Calculated properties

At the DFT-PBE level, monoclinic ordered Hf0.125Ti0.875Si (Pm, No. 6) (remark: doubtful: it includes the strain energy of another functional's geometry) shows an energy of formation of -0.8 eV per atom.
According to DFT-PBE, Sb4PO4Cl (C2/m) has an energy of formation of -0.8 eV per atom.
According to MACE-MPA-0 (machine-learned potential), tetragonal Ti2AgInO6 (I-42m, No. 121) has an energy of formation of -2.2 eV per atom.
According to PET-OMAD-S (machine-learned potential), SiZrN2 (P4/mmm) has an energy of formation of -0.8 eV per atom.
According to DFT-r2SCAN, orthorhombic NbScB2 (Pmc2_1, No. 26) has an energy of formation of -0.7 eV per atom.
According to DFT-PBEsol, trigonal ZnSnO2 (P3m1, No. 156) has an energy of formation of -1.2 eV per atom.
At the PET-OMat-S (machine-learned potential) level, cubic WNi2Sb (Fm-3m, No. 225) shows an energy of formation of 0.4 eV per atom.
At the PET-OMAD-S (machine-learned potential) level, hexagonal MoTaSb2Cl2 (P-6m2, No. 187) (remark: doubtful: it includes the strain energy of another functional's geometry) shows an energy of formation of -0.4 eV per atom.
According to RPBE, orthorhombic CoBaSO (Cmcm, No. 63) (remark: doubtful: it includes the strain energy of another functional's geometry) has an energy of formation of -1.3 eV per atom.
According to MACE-MPA-0 (machine-learned potential), cubic ReMgSr2S6 (Fm-3m, No. 225) (initially in the Fm-3m phase) has an energy of formation of -1.0 eV per atom.
At the PET-OMat-S (machine-learned potential) level, trigonal HgPb3STe3 (P3m1, No. 156) shows an energy of formation of -0.3 eV per atom.
According to DFT (LDA), monoclinic ordered Cd0.875Hg0.125Se (Cm, No. 8) (remark: doubtful: it includes the strain energy of another functional's geometry) has an energy of formation of -0.5 eV per atom.
At the PBE+D3(BJ) level, monoclinic AlBN2 (Cm, No. 8) shows an energy of formation of -0.3 eV per atom.
According to DFT-PBE, hexagonal FePt (P-6m2, No. 187) (remark: doubtful: it includes the strain energy of another functional's geometry) has an energy of formation of -0.1 eV per atom. Experiment gives FePt (P4/mmm) a formation enthalpy of -45.9 kJ/mol (give or take 0.02).
At the r2SCAN+rVV10 level, tetragonal Na2K2OI2 (I4/mmm, No. 139) shows an energy of formation of -1.5 eV per atom.
According to PW91, orthorhombic Ta2LiKO6 (Cmmm, No. 65) (remark: doubtful: it includes the strain energy of another functional's geometry) has an energy of formation of -2.7 eV per atom.